{"formula": "A15 V3Si", "sg": "Pm-3n", "xc": "r²SCAN+D4", "formation enthalpy [eV atom⁻¹]": -0.53, "experimental value": "formation enthalpy -36 kcal/mol (298 K)"}
{"formula": "rocksalt RbH", "sg": "Fm-3m, cubic", "xc": "r²SCAN+D4", "average volume per atom [Å^3/atom]": 26.4, "experimental value": "volume 27.50 Å³/atom (diffraction)"}